SnBi [Fm-3m]
functional: PET-OMat-S (machine-learned potential)
bulk modulus B_0: 49 GPa

ordered Mg0.2Zn0.8O [R3m, rhombohedral]
functional: rigid-ion Morse (force field)
bulk modulus B_0: 145 GPa

W [Im-3m]
functional: r2SCAN
bulk modulus B_0: 321 GPa
experimental value: bulk modulus 311.5 GPa

BiSbSTe2 [Cm, monoclinic]
functional: PET-OMAD-S (machine-learned potential)
bulk modulus B_0: 29 GPa

Si7C3 [R3m, rhombohedral]
functional: PET-OMAD-S (machine-learned potential)
bulk modulus B_0: 124 GPa

Nb5CN4 [R-3m, rhombohedral]
functional: PET-OMAD-S (machine-learned potential)
bulk modulus B_0: 295 GPa

hexagonal GeO2
functional: PET-OMat-S (machine-learned potential)
bulk modulus B_0: 38 GPa
experimental value: bulk modulus 39.1 GPa (α-quartz)

Cd2HgSeTe2 [I-4m2, tetragonal]
functional: PBE
bulk modulus B_0: 38 GPa

Pt2ZrCo2 [I4/mmm, tetragonal]
functional: MACE-MPA-0 (machine-learned potential)
bulk modulus B_0: 164 GPa

RbH [Fm-3m, cubic], on the lattice of CsH
functional: PBEsol
bulk modulus B_0: 6 GPa
experimental value: RbH (Fm-3m): bulk modulus 10 GPa (powder, high-pressure X-ray diffraction)

TaAlCa2O6 [P4/mmm, tetragonal]
functional: SevenNet-l3i5+D3(BJ) (machine-learned potential)
bulk modulus B_0: 181 GPa

InTe [Pnnm, orthorhombic]
functional: PBEsol
bulk modulus B_0: 31 GPa
experimental value: InTe (I4/mcm): bulk modulus 28.7 GPa (high-pressure diffraction)

Al2Ag2Sr [I4/mmm, tetragonal]
functional: PET-OMAD-S (machine-learned potential)
bulk modulus B_0: 60 GPa

zincblende Si0.5Ge0.5
functional: LDA
bulk modulus B_0: 81 GPa

ordered Sn0.5Ge0.5O2 [Cmmm, orthorhombic]
functional: PET-OMat-S+D3(BJ) (machine-learned potential)
bulk modulus B_0: 197 GPa

Ni2CoCu [P-6m2, hexagonal]
functional: PET-OMat-S (machine-learned potential)
bulk modulus B_0: 181 GPa

Si5Ge7 [C2, monoclinic]
functional: GFN1-xTB (tight binding)
bulk modulus B_0: 61 GPa

WMoTiSi3 [Amm2]
functional: MACE-MPA-0 (machine-learned potential)
bulk modulus B_0: 219 GPa

Sn2Fe3Mn3 [P-6m2, hexagonal]
functional: PET-OMat-S (machine-learned potential)
bulk modulus B_0: 56 GPa

Sn5Ge6Si3 [R3m, rhombohedral]
functional: PET-OMat-S+D3(BJ) (machine-learned potential)
bulk modulus B_0: 51 GPa

InZnSc6C2 [P4/mmm, tetragonal]
functional: MACE-MPA-0 (machine-learned potential)
bulk modulus B_0: 95 GPa

Ti2N2O [Cmc21, orthorhombic]
functional: MACE-MPA-0+D3(BJ) (machine-learned potential)
bulk modulus B_0: 30 GPa

ZrSc2Ba [P-6m2, hexagonal]
functional: PET-OMat-S (machine-learned potential)
bulk modulus B_0: 37 GPa

Sc2H3Br3 [R32, rhombohedral]
functional: PBE+D3(BJ)
bulk modulus B_0: 52 GPa